First-principles data

DFT-PBEsol predicts that rhombohedral BaBiO3 has a density of 7.989 g/cm³, a mean distance to the nearest neighbour of 2.260 Å, a lattice constant a of 6.181 Å, a lattice constant c of 14.87 Å and a shortest distance from Bi to another atom of 2.137 Å. Measurements on it find a = 6.173, c = 15.015 Å (diffraction). Measurements on BaBiO3 (orthorhombic) find a density of 7.88 g/cm³.
DFT-r2SCAN predicts that WTi2Se6 in P-31m has a density of 6.408 g/cm³, a mean distance to the nearest neighbour of 2.530 Å, a lattice constant a of 6.329 Å, a lattice constant c of 5.629 Å and a mean distance from the Se site to its 3 nearest neighbours of 2.540 Å.
DFT-r2SCAN predicts that PtHg7 in Fm-3m has a density of 15.04 g/cm³, a mean distance to the nearest neighbour of 3.149 Å, a lattice constant a of 8.906 Å and a mean distance from the Hg site to its 12 nearest neighbours of 3.149 Å.
r²SCAN+D3(BJ) gives ordered WS1.5Se0.5 in R3m (R3m order with 5% unlike pairs) a density of 8.085 g/cm³, a mean distance to the nearest neighbour of 2.426 Å, a lattice constant a of 3.200 Å and a lattice constant c of 75.41 Å.
r²SCAN+D3(BJ) gives WSSe in P-6m2 (P-6m2 order with 0% unlike pairs) a density of 8.500 g/cm³ and a mean distance to the nearest neighbour of 2.469 Å.
rVV10 gives OsS2I12 in C2/m a density of 4.939 g/cm³, a mean distance to the nearest neighbour of 2.625 Å, a lattice constant a of 15.28 Å, a lattice constant b of 12.28 Å, a lattice constant c of 6.806 Å and a β of the conventional cell of 110.6 °.
DFT-HSE06 predicts that Cs2NaMnClF5 in I4mm has a density of 3.909 g/cm³, a mean distance to the nearest neighbour of 2.276 Å, a lattice constant a of 6.491 Å, a lattice constant c of 9.563 Å and a mean distance from the Mn site to its 5 nearest neighbours of 1.922 Å.
DFT-PBEsol predicts that MgCuSe2 in P-6m2 has a density of 4.706 g/cm³, a mean distance to the nearest neighbour of 2.511 Å, a lattice constant a of 4.349 Å, a lattice constant c of 5.296 Å and a mean distance from the Cu site to its 5 nearest neighbours of 2.566 Å.
DFT-r2SCAN gives elpasolite Rb2NaNiF6 a density of 4.240 g/cm³, a mean distance to the nearest neighbour of 2.136 Å, a lattice constant a of 8.312 Å and a mean distance from the Na site to its 6 nearest neighbours of 2.271 Å. Experimentally, Rb2NaNiF6 (Fm-3m) has a = 8.37 Å (powder).
HSE06+D3 predicts that C10H9BrN2O in P-1 has a density of 1.764 g/cm³, a mean distance to the nearest neighbour of 1.180 Å, a lattice constant a of 5.786 Å, a lattice constant b of 7.646 Å, a lattice constant c of 11.52 Å and a mean distance from the Br site to its first shell of neighbours of 1.888 Å.
DFT-r2SCAN predicts that Ti7Ru in I4/mmm has a density of 5.516 g/cm³, a mean distance to the nearest neighbour of 2.719 Å, a lattice constant a of 4.501 Å, a lattice constant c of 12.96 Å and a mean distance from the Ti site to its first shell of neighbours of 2.862 Å.
HSE06+D3 gives C7Cl5N in Pc a density of 1.786 g/cm³, a mean distance to the nearest neighbour of 1.458 Å, a lattice constant a of 3.969 Å, a lattice constant b of 7.907 Å, a lattice constant c of 16.66 Å and a β of the conventional cell of 101.7 °.